Calculated properties

## Hf₂NbC₃ in #12
HSE06 results
calculated bandgap: 0.0 eV

## TaNbMo₃ in #160
LAK results
ΔHf: -0.1 eV per atom

## HfZrSi in #46
mBEEF results
volume: 19 Å³/atom

## ordered CaS₀.₅Se₀.₅ in #166, [0001] axis strained uniaxially by +1.5%
HSE06 results
calculated bandgap: 3.1 eV

## M-type LuTaO4 in C2/c, -1.6% biaxial strain in the (001) plane
PBEsol results
static εr: 19
experiment: unstrained LuTaO4 (M'-type fergusonite, P2/a, P2/c): static permittivity 16.2 (ceramic, 300 K, infrared reflectivity fit)

## Cu₂SnS₂Se in #36
r2SCAN+rVV10 results
ΔHf: -0.4 eV per atom

## LuTi₂Al₃Ga in #42
PET-OMAD-S (machine-learned potential) results
compression modulus: 90 GPa

## ordered MgS₀.₅Se₀.₂₅Te₀.₂₅ in #99
SCAN results
ΔHf: -1.4 eV per atom